DFT results

* rhombohedral Sr4Bi2S7 (R-3m, No. 166): HSE06+D3 ΔEf -1.66 eV atom⁻¹
* trigonal Mg9W12(OH)2S24IBr9Cl6 (P3, No. 143): r2SCAN meta-GGA ΔEf -1.31 eV atom⁻¹
* orthorhombic Ca7Bi2SiO6 (Ccce, No. 68): r2SCAN meta-GGA ΔEf -2.54 eV atom⁻¹
* Mn13V2O30 (R-3): r2SCAN+U+rVV10 ΔEf -1.84 eV atom⁻¹
* triclinic BaPd2Pt6HgSi8 (P1, No. 1): DFT (PBEsol) ΔEf -0.70 eV atom⁻¹
* Y3Zr2Pt3 (P63/mcm): r2SCAN meta-GGA ΔEf -1.01 eV atom⁻¹
* monoclinic SmRu2Si2 (P21/m, No. 11): r2SCAN meta-GGA ΔEf -0.87 eV atom⁻¹
* cubic Li4Ir7As6 (Im-3m, No. 229): r2SCAN meta-GGA ΔEf -0.51 eV atom⁻¹
* tetragonal Ca15Eu(O2)16 (I4/mmm, No. 139): PBE0 ΔEf -1.90 eV atom⁻¹
* orthorhombic Sc2Zr2GeSi2Se (Cmcm, No. 63): r2SCAN meta-GGA ΔEf -1.16 eV atom⁻¹
* orthorhombic Ba2Sn2Bi (Cmmm, No. 65): r2SCAN+rVV10 ΔEf -0.84 eV atom⁻¹
* Bi2Co2O7 (Fd-3m): r2SCAN meta-GGA ΔEf -1.12 eV atom⁻¹
* monoclinic PbNiV2O8 (C2/m, No. 12): r2SCAN+U ΔEf -1.85 eV atom⁻¹
* Ta3AlC2 MAX phase: r2SCAN+rVV10 ΔEf -0.67 eV atom⁻¹
* delta-BiB3O6: HSE06+D3 ΔEf -2.26 eV atom⁻¹
* orthorhombic PbBeF4 (Pnma, No. 62): r2SCAN+rVV10 ΔEf -3.09 eV atom⁻¹
* triclinic TlSbSi2Se6 (P-1, No. 2): r2SCAN+rVV10 ΔEf -0.44 eV atom⁻¹
* Na2Ag2GaAl3O8 (P1): HSE06 hybrid DFT ΔEf -2.14 eV atom⁻¹
* tetragonal CdBe4Te5 (I-4, No. 82): r2SCAN meta-GGA ΔEf -0.46 eV atom⁻¹
* triclinic La7Mo8O24 (P1, No. 1): r2SCAN+U ΔEf -2.85 eV atom⁻¹
* orthorhombic HfNb4O8 (Cmce, No. 64): r2SCAN meta-GGA ΔEf -2.83 eV atom⁻¹
* monoclinic CaAlGeN3 (Cc, No. 9): r2SCAN meta-GGA ΔEf -0.94 eV atom⁻¹
* triclinic Bi3Ga5O12 (P1, No. 1): r2SCAN meta-GGA ΔEf -1.79 eV atom⁻¹
* rhombohedral Mg6Ga2As2Se5 (R-3m, No. 166): r2SCAN+rVV10 ΔEf -1.12 eV atom⁻¹
* tetragonal Al4CO4 (I-4, No. 82): r2SCAN meta-GGA ΔEf -2.45 eV atom⁻¹ [experiment: Al4CO4 (Cmc21): formation enthalpy -2303 kJ/mol (powder, 298.15 K, vapour pressure measurements)]
* orthorhombic CaThBr6 (Pmma, No. 51): r2SCAN+rVV10 ΔEf -2.06 eV atom⁻¹
* rhombohedral Sc2ZrTlP2S2 (R-3m, No. 166): r2SCAN meta-GGA ΔEf -1.61 eV atom⁻¹
* monoclinic Sb2Se3 (P21/m, No. 11): r2SCAN+rVV10 ΔEf -0.27 eV atom⁻¹ [experiment: Sb2Se3 (Pnma): formation enthalpy -128 kJ/mol (at 298.15 K, by direct synthesis calorimetry)]
* monoclinic Cu4Sc5Zr10N20 (C2/m, No. 12): r2SCAN meta-GGA ΔEf -1.56 eV atom⁻¹
* triclinic RbLiMg2Al2V4Si16O48 (P-1, No. 2): r2SCAN meta-GGA ΔEf -2.91 eV atom⁻¹
* tetragonal Mo7Tc2Pb (P4/nmm, No. 129): DFT (PBEsol) ΔEf 0.07 eV atom⁻¹
* ZnTa2O6 (Pbcn): r2SCAN meta-GGA ΔEf -2.79 eV atom⁻¹